DFT results

| Formula | Space group | measured | Method | V/N [A^3/atom] |
|---|---|---|---|---|
| Tc2MoHf | Fm-3m | - | r2SCAN | 15.9 |
| CoZn2TeO6 | C2/c | - | r2SCAN+U | 11.3 |
| MnAg6Cl12 | R-3 | - | r2SCAN+rVV10 | 22.3 |
| MoSn2O6 | Cmmm | - | HSE06 | 11.8 |
| Ga4InAs5 | Imm2 | - | r2SCAN+rVV10 | 23.5 |
| HfVO4 | C2/m | - | r2SCAN+U | 13.0 |
| Ti4N5 | I4/m | - | r2SCAN | 10.2 |
| Pr3NiGa | Pmc21 | - | r2SCAN | 26.5 |
| GaNiV2 | Immm | - | r2SCAN | 12.8 |
| Mg3Th | P6_3/mmc | - | r2SCAN | 25.8 |
| β-GaSe | - | volume 24.13 Å³/atom (diffraction) | HSE06+D3 | 23.7 |
| Ta3HfC4 | Cmmm | - | r2SCAN | 11.4 |
| Cr3AgO8 | C2/m | - | r2SCAN+U | 13.3 |
| CuInTe2 | I-42d | volume 29.33 Å³/atom (diffraction) | r2SCAN+rVV10 | 29.8 |
| InSiTe3 | P-31m | - | vdW-DF-cx | 30.4 |
| TiO5S | Pnma | volume 12.95 Å³/atom (298 K, diffraction) | HSEsol | 13.4 |